Q: What does DFT-PBEsol give for a sheet of MoS2 (on the lattice of MoSe2)?
A: The ionization energy is 5.75 eV.

Task: estimate the DFT-PBEsol result for Ti5Nb5Ge6 (Amm2) (under uniaxial strain of +2.4% in the [100] direction).
Answer: lattice constant a 5.388 Å, lattice constant b 13.07 Å, lattice constant c 7.581 Å, density 7.091 g/cm³, mean distance to the nearest neighbour 2.591 Å and shortest distance from Ge to its first shell of neighbours 2.547 Å

Task: estimate the DFT-PBEsol result for Rb2GeSe3 (C2/m) (+1.5% equibiaxial strain in (001)).
Answer: calculated band gap 1.46 eV

Task: estimate the PBE+D3(BJ) result for ordered In0.75Ga0.25Se0.625S0.375 (Pm) (-0.8% equibiaxial strain in (001)).
Answer: volume 26.8 Å³ per atom

Q: What does DFT-PBE give for ordered Hf0.25Zr0.75O2 (P-4m2) (-4.5% equibiaxial strain in (001))?
A: The energy relative to the unstrained cell is 84.78 meV/atom and the mean in-plane stress, positive in tension is -27.37 GPa.

Task: estimate the HSE06@PBE result for SnSiC2 (P63mc) (-2.4% biaxial strain in the (0001) plane).
Answer: calculated band gap 1.73 eV

Task: estimate the DFT (LDA) result for InAlP2 (P-4m2).
Answer: lowest optical phonon at the zone centre (negative if imaginary) 98.48 cm⁻¹

Task: estimate the DFT-PBEsol result for ScAl3O6 (R3) (+3.6% uniaxial strain along [0001], other dimensions held).
Answer: mean distance to the nearest neighbour 1.902 Å, shortest distance from Al to its first shell of neighbours 1.878 Å and longest distance from Al to its first shell of neighbours 2.050 Å

Q: What does DFT-PBEsol give for ordered AlP0.5As0.5 (P3m1) (under uniaxial strain of -1.6% in the [0001] direction)?
A: The lowest optical phonon at the zone centre (negative if imaginary) is 79.44 cm⁻¹ and the mean electronic relative permittivity is 8.940.

Task: estimate the PBE+SOC result for SnBiSbTe4 (I-4m2) (remark: doubtful: it includes the strain energy of another functional's geometry).
Answer: formation energy -0.09 eV per atom

Task: estimate the DFT (r2SCAN) result for NiCr2S4 (Fd-3m) (remark: doubtful).
Answer: density of states within about 0.4 eV of the Fermi level 0.431 states/eV per atom, spin polarisation near the Fermi level 77.39 % and largest spin moment on one atom 2.830 μB
In the lab, NiCr2S4 (C2/m) shows an ordered moment of 1.57 μB (for Cr, 1.8 K, powder neutron diffraction).

Task: estimate the PET-OMat-S (machine-learned potential) result for MgCd2CuS4 (P3m1).
Answer: lowest optical phonon at the zone centre (negative if imaginary) 35.69 cm⁻¹

Q: What does DFT-PBEsol give for TiPtGe (F-43m) (on the lattice of HfPtGe) (remark: without LO-TO splitting)?
A: The highest zone-center phonon is 202 cm⁻¹.

Q: What does MACE-MPA-0 (machine-learned potential) give for Cd6S5Se (P-3m1)?
A: The elastic constant C44 is 30.67 GPa, the Poisson's ratio (Hill average) is 0.311, the longitudinal speed of sound in a polycrystal is 4.264 km/s, the transverse speed of sound in a polycrystal is 2.234 km/s and the elastic Debye temperature is 268.3 K.

Task: estimate the DFT-PBEsol result for ordered In0.5Ga0.5AlSe3 (P-3m1).
Answer: volume 23.5 Å³ per atom

Task: estimate the DFT-PBE result for ordered GaAs0.5Sb0.5 (Pmm2) (+1.2% equibiaxial strain in (100)).
Answer: energy relative to the unstrained cell 2.622 meV/atom and mean in-plane stress, positive in tension 1.362 GPa